DFT results

Formula	Space group	System	Theory	Remark	Highest phonon wavenumber at q = 0 (without LO–TO splitting) [cm^-1]	expt.
As1 B2 P1	Pmc21, no. 26	biaxially strained by +2.4% in the (001) plane, cell otherwise fixed	PBEsol	without LO-TO splitting	742	-
CuAg2In	I4/mmm	-	HSE06	without LO-TO splitting	158	-
In1 N1 Ti3	Pm-3m, no. 221	under uniaxial strain of +4.5% in the [001] direction	SG4	without LO-TO splitting	634	-
C1 Ga2 Sc6	Fm-3m, no. 225	-	PET-OMAD-S (machine-learned potential)	without LO-TO splitting	544	-
Ga1 La1 Se2	P21, no. 4	P = 4 GPa	PET-OMAD-S (machine-learned potential)	without LO-TO splitting	215	-
Ga1 Ni1 Ta1	F-43m, no. 216	+2% biaxial strain parallel to (001)	r²SCAN	without LO-TO splitting	263	-
As1 Mo1 P1	Cmc21, no. 36	biaxially strained by -2.25% in the (001) plane, cell otherwise fixed	PBEsol	without LO-TO splitting	466	-
RuNi2Al3	P4/mmm	-	r²SCAN	without LO-TO splitting	383	-
Al1 As3 In3 P1	Pmm2, no. 25	P = 4 GPa	PBEsol	without LO-TO splitting	417	-
Sc6Sb2PS3	C2/m	on the lattice of Sc6As2PS3	PET-OMAD-S (machine-learned potential)	without LO-TO splitting	369	-
Cl1 Cs1 O6 Ti1	P312, no. 149	biaxially strained by +2.4% in the (0001) plane, cell otherwise fixed	r²SCAN	without LO-TO splitting	735	-
Cl4 Fr2 Pb1	I4/mmm, no. 139	-	r²SCAN	without LO-TO splitting	191	-
At1 Bi1 S1	P21/m, no. 11	uniaxial strain ∥ [100]: +4.5%, transverse dimensions constant	PET-MAD-S 1.6+D3(BJ) (machine-learned potential)	without LO-TO splitting	248	-
As1 Ga2 In2 Sb3	P3m1, no. 156	-	PET-MAD-S 1.6 (machine-learned potential)	without LO-TO splitting	225	-
MgZn3O4	R3m	-	r²SCAN	without LO-TO splitting	616	-
As2 Cd1 P2 Sn1 Sr4	Pm, no. 6	-	MACE-MPA-0 (machine-learned potential)	without LO-TO splitting	305	-
Ag1 I5 Zn2	P1, no. 1	-	r²SCAN	without LO-TO splitting	206	-
As1 Ta3	Pm-3n, no. 223	-	HSE06	without LO-TO splitting	239	-
Bi1 Ni2	Fd-3m, no. 227	-	HSE06	without LO-TO splitting	244	-
SrAgSn3	I4mm	-	PBEsol	without LO-TO splitting	178	-
chalcopyrite AgTlSe2	I-42d, no. 122	-	PET-OMAD-S (machine-learned potential)	without LO-TO splitting	176	-
B1 GaAs	-	-	r²SCAN	without LO-TO splitting	109	GaAs (F-43m): highest zone-centre phonon = 269 cm⁻¹ (far-infrared ellipsometry)
NiAs-type MgTe	P63/mmc, no. 194	-3% biaxial strain parallel to (11-20)	r²SCAN	without LO-TO splitting	325	-
O3 Sr1 Zr1	R3c, no. 161	-	PBEsol	without LO-TO splitting	792	-
Ca3 Ge4 Sr1	Cm, no. 8	under uniaxial strain of +2% in the [100] direction	r²SCAN	without LO-TO splitting	214	-
Al4 Au1 Ga1 Sc1	P4/mmm, no. 123	-	PBEsol	without LO-TO splitting	326	-
Cs2Li4BiSb	Pmm2	-	PBEsol+D3(BJ)+SOC	without LO-TO splitting	408	-
Ge3 O8 Si1	C2/m, no. 12	-	PBEsol	without LO-TO splitting	844	-
InGaAl2N3Sb	Pm	-	PET-MAD-S 1.6 (machine-learned potential)	without LO-TO splitting	816	-
Nb2O5	Fdd2	-	PBEsol	without LO-TO splitting	988	Nb2O5 (H, P2/m): highest zone-centre phonon = 995 cm⁻¹ (298 K)
In3Ga2AsP4	R3m	-	PBEsol	without LO-TO splitting	359	-
As1 Ca4 Sn1	P4/mmm, no. 123	-	BEEF-vdW	without LO-TO splitting	191	-